Simulation summary

When ordered ZnGe0.5Si0.5N2 [Pc] (+3% biaxial strain in the (010) plane) is calculated with GGA-PBEsol, the computed direct gap Eg,dir is 2.258 eV.
In the lab, SrHfO3 (Pnma) shows a band gap of 6.1 eV (film, spectroscopic ellipsometry). When strontium hafnate [P4/mbm] is calculated with GLLB-SC, the computed direct gap Eg,dir is 6.968 eV.
We ran HSE06@PBE on MgSnO2 [Imma] (-3.6% uniaxial strain along [010]) and found that its computed direct gap Eg,dir is 2.218 eV.
We ran PBE0 on MgCdZnO3 [P3m1] and found that its computed direct gap Eg,dir is 2.700 eV.
When AlNbO4 [Cmmm] (+3% uniaxial strain along [001]) is calculated with GW (G0W0 from PBE), the computed direct gap Eg,dir is 3.164 eV.
When PbMgSSe [P3m1] is calculated with HSE06@PBE, the computed direct gap Eg,dir is 2.334 eV.
We ran HSE06@PBE on GeH [P-3m1] (on the lattice of SiH) and found that its computed direct gap Eg,dir is 2.428 eV.
Measurements on unstrained CdS (P63mc) find a band gap of 2.42 eV (bulk). We ran GW (G0W0 from PBE) on cadmium sulfide [F-43m] (on the lattice of CdSe) and found that its computed direct gap Eg,dir is 1.352 eV.
We ran HSE on GaBP2 [P-6m2] and found that its computed direct gap Eg,dir is 1.594 eV.
In experiments on PbFCl (P4/nmm), the optical gap is 4.59 eV (single crystal, transmission edge). When matlockite (PbFCl) [P4/nmm] is calculated with HSE06@PBE, the computed direct gap Eg,dir is 4.508 eV.
When BaMg2Bi2 [P-3m1] is calculated with GW (G0W0 from PBE), the computed direct gap Eg,dir is 0.988 eV.
When Bi2OTe2 [P4/nmm] (on the lattice of Bi2OSe2) is calculated with r²SCAN+rVV10, the computed direct gap Eg,dir is 0.564 eV.